- ordered Ge<sub>0.25</sub>Si<sub>0.75</sub>O<sub>2</sub> (P2/m), +2% biaxial strain in the (010) plane, other dimensions held: CHGNet 0.3.0 (machine-learned potential) strain energy 9.880 meV atom⁻¹, average in-plane stress (σ<sub>xx</sub> + σ<sub>yy</sub>)/2 (tensile > 0) 9.082 GPa
- W2MoSi6 (C222), +2% biaxial strain in the (001) plane: PBE maximum first-shell W–neighbour separation r<sub>max</sub> 2.740 Å, (001) out-of-plane strain -1.248 %
- GaSBr, nanosheet, +0.5% biaxial strain in its plane: PBEsol (remark: doubtful) electron effective mass m* 0.65 mₑ
- Pb<sub>2</sub>BiNbO<sub>6</sub> (Amm2): r²SCAN+rVV10 electron effective mass m* 0.56 mₑ
- Cu2GaAlO4 (P-3m1): PBE0 calculated band gap E<sub>g</sub> 3.6 eV; vs observed: CuAl0.5Ga0.5O2 (alloy, R-3m): band gap 2.84 eV (optical absorption)
- Hf<sub>2</sub>Ge (I4/mcm), +3% biaxial strain in the (100) plane: r2SCAN calculated band gap E<sub>g</sub> 0.0 eV; vs observed: unstrained Hf2Ge (I4/mcm): band gap 0 eV (metallic, no gap)
- BiSb (P21/m): LDA enthalpy of formation 0.0 eV per atom
- AlPSe4 (I222): PBEsol (remark: doubtful: it includes the strain energy of another functional's geometry) enthalpy of formation -0.3 eV per atom